DFT results

formula, symmetry, theory, cell volume per atom [A^3/atom], lab value
triclinic BF₄Li, No. 1, PBE0, 14.1, "BF4Li (P3121): volume 12.67 Å³/atom (200 K, diffraction)"
rhombohedral F₃LiV, No. 155, r2SCAN+rVV10, 10.4, -
triclinic FNS, No. 1, r2SCAN+rVV10, 17.1, -
cubic NaPZn, No. 216, HSE06, 18.9, -
Th3CO4, R-3m, r2SCAN, 15.9, -
tetragonal CrCsCuF₆, No. 76, r2SCAN, 15.3, -
tetragonal BaGd₂O₅Pt, No. 127, r2SCAN, 14.4, volume 14.40 Å³/atom (diffraction)
orthorhombic CoFeSc, No. 63, PBE, 14.0, -
cubic Cr₂Te₄Tl, No. 227, r2SCAN, 30.4, -
hexagonal Cu₂GaGeY₂, No. 187, r2SCAN, 19.1, -
orthorhombic BaBiCsSnTe₅, No. 36, r2SCAN+rVV10, 39.7, -
Au2AsPO6, Cm, HSE06, 21.6, -